DFT results

GW (G₀W₀@PBE) run on ZnSiN₂ (zinc silicon nitride) [No. 156], +2.4% biaxial strain in the (0001) plane finished: calculated E_g (direct) = 1.471 eV
HSE06@PBE run on HfWO₅ [No. 5], +2.4% biaxial strain in the (100) plane finished: calculated E_g (direct) = 4.144 eV
B3PW91 run on HfSSe [No. 164], at 4 GPa (remark: doubtful: the step to a band edge, which was taken from another method's bands, may not hold here) finished: calculated E_g (direct) = 1.990 eV
HSE06@PBE run on Na3TaS4 [P-43m] finished: calculated E_g (direct) = 4.553 eV
HSE06@PBE run on SiSn [No. 186] finished: calculated E_g (direct) = 0.682 eV
PBE0@PBE run on BaSrAs₄O₁₂ [No. 10] finished: calculated E_g (direct) = 6.074 eV
HSE06@PBE run on Sr₃SiSe [No. 156] finished: calculated E_g (direct) = 1.264 eV
HSE06@PBE run on MgCd₅S₆ [No. 156], on the lattice of MgCd5Se6 finished: calculated E_g (direct) = 1.957 eV
PBE run on KBiSn₂O₆ [No. 38], at 8 GPa finished: calculated E_g (direct) = 2.993 eV
HSE06 run on TaVNb₂O₁₀ [No. 8], at 2.5 GPa (remark: doubtful: the cells may differ in a second way, such as a distortion that only some of them made, so their differences needn't come from the stated change) finished: calculated E_g (direct) = 2.324 eV
LAK run on MoWO6 [P4mm], +2.25% biaxial strain in the (001) plane, other dimensions held finished: calculated E_g (direct) = 0.529 eV
HSE06@PBE run on Ba₂ZrSnO₆ [No. 123], +1.2% biaxial strain in the (110) plane finished: calculated E_g (direct) = 5.229 eV; vs experiment: unstrained BaZr0.5Sn0.5O3 (alloy, Pm-3m): band gap = 4.2 eV (UV-vis diffuse reflectance at room temperature)
HSE06@PBE run on BiSbS₃, ultrathin sheet finished: calculated E_g (direct) = 1.683 eV
RPBE run on LiInO₂ (lithium indium oxide) [No. 141] finished: calculated E_g (direct) = 2.110 eV
PBE run on Mg₂ZnO₃ [No. 187], +2.4% uniaxial strain along [1-100], other dimensions held finished: calculated E_g (direct) = 2.234 eV
AM05 run on Ba₂ZrTiO₆ [No. 25] finished: calculated E_g (direct) = 2.719 eV